Formula & Symmetry & Method & Remark & Result & measured \\
\hline
Lu$_{2}$Ti$_{2}$O$_{7}$ & C2/m & HSE06 & - & theoretical lowest direct bandgap 5.60 eV; bandgap calculated with spin–orbit coupling (SOC) 5.54 eV; theoretical spin-orbit-corrected direct band-gap energy 5.58 eV & - \\
TlSnAsF$_{6}$ & P3 & HSE06 & - & theoretical lowest direct bandgap 4.39 eV; bandgap calculated with spin–orbit coupling (SOC) 4.10 eV; theoretical spin-orbit-corrected direct band-gap energy 4.15 eV & - \\
Au$_{2}$In$_{2}$Se$_{3}$S & C2 & HSE06 & - & theoretical lowest direct bandgap 2.17 eV; bandgap calculated with spin–orbit coupling (SOC) 1.94 eV; theoretical spin-orbit-corrected direct band-gap energy 2.14 eV & - \\
KYGeS4 & P21 & HSE06 & - & theoretical lowest direct bandgap 3.54 eV; bandgap calculated with spin–orbit coupling (SOC) 3.44 eV & band gap = 3.15 eV \\
Ca$_{2}$VO$_{4}$ & P2$_{1}$/c & HSE06 & - & theoretical lowest direct bandgap 2.87 eV & - \\
InIrSe$_{3}$ & R-3 & HSE06 & - & theoretical lowest direct bandgap 1.12 eV; bandgap calculated with spin–orbit coupling (SOC) 0.75 eV; theoretical spin-orbit-corrected direct band-gap energy 0.96 eV & - \\
Ba$_{2}$MoO$_{5}$ & Pna2$_{1}$ & GW (G0W0 from r2SCAN) & - & theoretical lowest direct bandgap 4.61 eV; quasi-particle pole strength at the valence band top 0.74; Z factor at the conduction band edge 0.79; bandgap calculated with spin–orbit coupling (SOC) 4.61 eV; theoretical spin-orbit-corrected direct band-gap energy 4.61 eV & - \\
CsDyTe$_{4}$ & P4/nbm & HSE06 & 4f levels left out & theoretical lowest direct bandgap 1.48 eV; bandgap calculated with spin–orbit coupling (SOC) 0.64 eV; theoretical spin-orbit-corrected direct band-gap energy 1.42 eV & - \\
CsGaThS4 & P21/m & r2SCAN+rVV10 & - & theoretical lowest direct bandgap 2.77 eV; bandgap calculated with spin–orbit coupling (SOC) 2.56 eV & - \\
PbZnSn$_{2}$Cl$_{8}$ & P-1 & HSE06 & - & theoretical lowest direct bandgap 3.91 eV; bandgap calculated with spin–orbit coupling (SOC) 3.26 eV; theoretical spin-orbit-corrected direct band-gap energy 3.34 eV & - \\
HgGe2I4 & R-3m & HSE06 & - & theoretical lowest direct bandgap 2.42 eV; bandgap calculated with spin–orbit coupling (SOC) 2.27 eV; theoretical spin-orbit-corrected direct band-gap energy 2.27 eV & - \\
CsIn(HPO4)2 & P-1 & r²SCAN & - & theoretical lowest direct bandgap 4.94 eV & - \\